At the TM level, Nb3V8Mo (space group P3m1, No. 156) shows a density of states within about 0.4 eV of the Fermi energy of 0.888 states/eV per atom.

According to PBEsol, a CoNiCu2(11-20) slab (space group P-6m2, No. 187) (film thickness 7.4 Å) has a surface energy of 2.33 J/m².

According to MACE-MPA-0 (machine-learned potential), neutral Te_i in PbCdSeTe (space group P1, No. 1) (relative to the pure elements, supercell of 36 atoms) (remark: doubtful: it includes the strain energy of another functional's geometry) has a formation energy E_f of 0.68 eV.

According to r²SCAN, a LaRhPdIn2(100) slab (space group P4/nmm, No. 129) (film thickness 9.1 Å) has a WF of 3.78 eV.

Measurements on BaCu2Se2 (Pnma) find a band gap of 1.63 eV (diffuse reflectance). According to HISS, BaCu2Se2 (space group Pnma, No. 62) has a calculated lowest direct band-gap energy E_dir of 2.137 eV.

According to HSE06, Li2CdSiSe4 (space group I-42m, No. 121) has an E_form of -0.95 eV per atom.

According to r²SCAN+SOC, neutral Te_Sb in Ag2SnSbTe4 (space group P2/m, No. 10) (relative to the pure elements, supercell of 32 atoms) (remark: doubtful: it includes the strain energy of another functional's geometry) has a formation energy E_f of 0.55 eV.

According to PBEsol, a neutral Sn vacancy in Si2GeSn (space group I212121) (32-atom cell, from the pure elements) has a formation energy E_f of 2.74 eV.

According to HSE06, a L12 TaRh3(111) slab (film thickness 13.3 Å) (remark: doubtful: it includes the strain energy of another functional's geometry) has a surface energy of 2.73 J/m².

According to LDA, TaSSe (space group R3m, No. 160) (remark: doubtful: it includes the strain energy of another functional's geometry) has an E_form of -1.02 eV per atom.

According to HSE06, the (010) surface of UCdO4 (space group Cmmm) (10.6 Å film) has a mean nearest-neighbor separation of 2.067 Å, a film thickness measured between the outermost atomic centers of 9.545 Å and a separation of the closest pair of atoms of 1.906 Å.

According to LDA, MgRuIrGe (space group F-43m) has a density of states within about 0.4 eV of the Fermi energy of 0.475 states/eV per atom.

At the rev-vdW-DF2 level, Ga4Se3S (space group Cm, No. 8) shows a cell volume per atom of 24.1 A^3/atom.

According to r²SCAN+rVV10, neutral V_Zn in CsZnAs (space group P-6m2, No. 187) (relative to the pure elements, supercell of 36 atoms) has a formation energy E_f of 2.22 eV.

According to vdW-DF-C09, a neutral Hf vacancy in HfNbZn2 (space group P4/mmm) (32-atom cell) has a density of states within about 0.4 eV of the Fermi energy of 0.717 states/eV per atom.

According to r²SCAN, Ga2AlB3As6 (space group Cm) has a lattice parameter a of 16.09 Å, a lattice parameter b of 3.672 Å and a cell parameter along the c axis of 7.466 Å.

At the HSE06+D3(BJ) level, GaSe (space group Cm, No. 8) shows a Hill shear modulus of 23.87 GPa, a Hill-averaged Young's modulus of 59.05 GPa and a Poisson's ratio (Voigt–Reuss–Hill average) of 0.237.

According to HSE06, a Pt5NiCu4(110) slab (space group P4/mmm, No. 123) (film thickness 3.8 Å) has a calculated band-gap energy of 0.00 eV.

According to r²SCAN, Mg_Al in Al (space group I4/mmm, No. 139) (1/36 substitution) has a density of states within about 0.4 eV of the Fermi energy of 0.350 states/eV per atom.

According to HSE06, a Hf6CN2(11-20) slab (space group P-31m, No. 162) (film thickness 11.1 Å) has a WF of 3.22 eV.

According to PBEsol, Au_Pd in Mg3Pd3In (space group R-3m, No. 166) (1/12 substitution) has a density of states within about 0.4 eV of the Fermi energy of 0.365 states/eV per atom.

According to r²SCAN+rVV10, a sheet of GeBi2S2Te2 (space group R3m) (1 layer) has an E_form of -0.22 eV per atom.

At the HSE06 level, neutral Te_i in W2TiMoTe8 (space group P-6m2, No. 187) (cell size N_atoms = 36) (remark: doubtful: the cells may differ in a second way, such as a distortion that only some of them made, so their differences needn't come from the stated change) shows a density of states within about 0.4 eV of the Fermi energy of 0.133 states/eV per atom.

According to HSE06, YCu3O4 (space group Pm-3n, No. 223) has a density of states within about 0.4 eV of the Fermi energy of 0.295 states/eV per atom.

At the HSE06 level, neutral Te_i in Cd3Hg2ZnTe6 (space group Pm, No. 6) (relative to the pure elements, supercell of 24 atoms) (remark: doubtful: it includes the strain energy of another functional's geometry) shows a formation energy E_f of 1.89 eV.

According to LDA, a Ti3Cu2(110) slab (space group I4/mmm, No. 139) (film thickness 6.5 Å) has a WF of 4.43 eV.

According to r²SCAN, the (110) surface of Sc2HfIr3 (space group P4/mmm) (8.8 Å film) has a surface energy of 2.00 J/m².

At the r²SCAN level, a KCNSe(010) slab (space group Pbcm, No. 57) (film thickness 6.7 Å) shows a mean nearest-neighbor separation of 1.730 Å, a film thickness measured between the outermost atomic centers of 5.885 Å and a separation of the closest pair of atoms of 1.176 Å.

At the GAM level, Al_Ga in ScZn2Ga2 (space group I4/mmm, No. 139) (1/10 substitution) shows a density of states within about 0.4 eV of the Fermi energy of 0.287 states/eV per atom.

According to r²SCAN, TiRh6Al5 (space group Cmmm, No. 65) has a cell volume per atom of 13.5 A^3/atom.

According to r²SCAN, Au substituting for Rh (site 2 of 3) in Sr2Rh4InAs3 (space group C222) (1 in 12) has a lattice parameter a of 6.238 Å, a lattice parameter b of 6.066 Å, a cell parameter along the c axis of 10.39 Å, an average nearest-neighbor distance at the 4-coordinate dopant site of 2.633 Å and a volume change per atom of 1.916 %.

At the HSE06 level, RuRh2Pt6 (space group C2/m) (remark: doubtful: it includes the strain energy of another functional's geometry) shows an E_form of 0.00 eV per atom.